First-principles data

[GGA-PBEsol] elemental silver, substitutional Au, substituted fraction x = 1/27: substitutional energy = -0.17 eV
[GGA-PBEsol] HfTiGe2 (Amm2): average DOS within approximately ±0.2 eV of the Fermi level = 0.423 states/eV per atom, Fermi velocity averaged over the Fermi surface = 4.019 10⁵ m/s
[AM05] SnSi2Ge3 (Imm2), (010) surface, 12.1 Å film, hydrogen-capped: VBM depth below vacuum = 4.02 eV
[GGA-PBE] ordered Ta0.5Nb0.5Te4 (P422): E_f = -0.29 eV/atom
[r²SCAN] ordered Ge0.5Si0.5O2 (P2/c), neutral vacant Si site, supercell of 24 atoms: calculated widest band gap in the vicinity of the Fermi level = 3.009 eV, calculated E_LUMO − E_HOMO = 0.000 eV
[PBEsol+D3] InGa3Al2P6 (P1), neutral vacant Al site (site 2 of 2), supercell of 24 atoms (remark: doubtful): total spin moment per cell = 0.001 Bohr magnetons, largest atomic spin magnetic moment = 0.001 Bohr magnetons
[PBEsol+D3] Hg2Zn3S4Se (R3m), (11-20) surface, 5.9 Å film: calculated minimum direct energy gap = 2.029 eV
[HSE06@PBE] KO3Cl phase II(11-20), film 11.4 angstroms in thickness: calculated minimum direct energy gap = 7.016 eV; vs experiment: bulk KO3Cl (P21/m): band gap = 8.0 eV (reflection and photoemission yield spectra)
[DFT-LDA] chromium trifluoride (R-3c): calculated E_g = 0.83 eV
[r2SCAN+D3(BJ)] ordered K2Se1.5S1.5 (P1): mean atomic volume = 28.5 Å³ per atom
[GGA-PBEsol] Be3La2As4 (P-6m2): E_f = -0.54 eV/atom
[r²SCAN] Sc4Au4Sn3Ge (P-43m): Voigt–Reuss–Hill shear modulus = 49.98 GPa, Young's modulus E in the Hill approximation = 128.9 GPa, alloy formation enthalpy from the F-43m parent compounds ScAuSn and ScAuGe = 10.42 meV atom⁻¹, isotropic Poisson ratio (VRH) = 0.289, polycrystalline P-wave velocity = 4.374 km s⁻¹, speed of sound (shear waves, polycrystal) = 2.382 km s⁻¹
[GGA-PBE] SnSi3O8 (P2) (remark: doubtful: it includes the strain energy of another functional's geometry): E_f = -2.20 eV/atom
[r2SCAN+rVV10] NiTeSe(11-20) (P3m1), film 5.5 angstroms in thickness: work function = 5.02 eV
[vdW-DF-cx] 2H-tantalum(IV) sulfide: average DOS within approximately ±0.2 eV of the Fermi level = 0.760 states/eV per atom
[r²SCAN] IrCu2Al3 (C2/m), Ge at the Al position (14-fold site), substituted fraction x = 1/12 (remark: doubtful: it includes the strain energy of another functional's geometry): substitutional energy = 1.85 eV
[rev-vdW-DF2] copper iron selenide (P4/nmm): E_f = -0.18 eV/atom
[GGA-PBEsol] Sr2HfSnO6(100) (I4/m), film 11.4 angstroms in thickness: electron affinity χ = 3.39 eV
[r²SCAN] phase III sodium sulphate, neutral vacant Na site (4-fold site), 28-atom cell, chemical potentials of the pure elements (remark: doubtful: it includes the strain energy of another functional's geometry): ΔE_f = 5.30 eV
[GGA-PBE] LiAgF2 (P3m1), Cd substituting for Ag, 1 in 9: lattice constant a = 3.164 Å, c lattice constant = 6.268 Å, avg. dopant–NN distance (4 neighbors) = 2.235 Å, change in average atomic volume = 1.274 %
[GGA-PBE] Mg2PBr (R3m): calculated minimum direct energy gap = 0.438 eV
[rev-vdW-DF2] aluminum monoselenide (C2/m): average electron effective mass = 0.42 m₀
[r²SCAN] ZrMoIr2Si2(100) (Pmn2_1), film 3.8 angstroms in thickness: average DOS within approximately ±0.2 eV of the Fermi level = 0.733 states/eV per atom
[GGA-PBEsol] ordered Zr0.25Ti0.75O2 (C222), Ta at the Ti position (site 1 of 2), substituted fraction x = 1/9: lattice constant a = 5.449 Å, length of lattice vector b = 9.851 Å, c lattice constant = 5.455 Å, avg. dopant–NN distance (6 neighbors) = 1.978 Å, change in average atomic volume = 1.203 %
[GGA-PBE] alpha-silicon nitride (P31c), S at the N position (site 3 of 4), substituted fraction x = 1/16: lattice constant a = 7.869 Å, c lattice constant = 5.752 Å, avg. dopant–NN distance (3 neighbors) = 2.216 Å, change in average atomic volume = 3.380 %
[DFT-LDA] SnPb3TeSSe2, sheet (remark: doubtful): electron affinity χ = 3.60 eV
[DFT-LDA] antifluorite diiridium phosphide(111), film 12.9 angstroms in thickness (remark: doubtful: it includes the strain energy of another functional's geometry): specific surface energy = 2.37 J/m^2
[PW91] IrPd (P4/mmm): mean atomic volume = 14.9 Å³ per atom
[r²SCAN] CSi11 (C2): hole effective mass m_h* harmonically averaged over directions = 0.246 m₀
[GGA-PBE] SbNbSe4 (P2/m), free-standing 2D crystal, thickness 1 layer (remark: doubtful: it includes the strain energy of another functional's geometry): E_f = -0.49 eV/atom
[r²SCAN] scheelite-type CaZnF4: mean atomic volume = 12.7 Å³ per atom; vs experiment: volume = 13.00 Å³/atom (diffraction)
[HSE06@PBE] HfPtS4 (C2/m): calculated minimum direct energy gap = 1.734 eV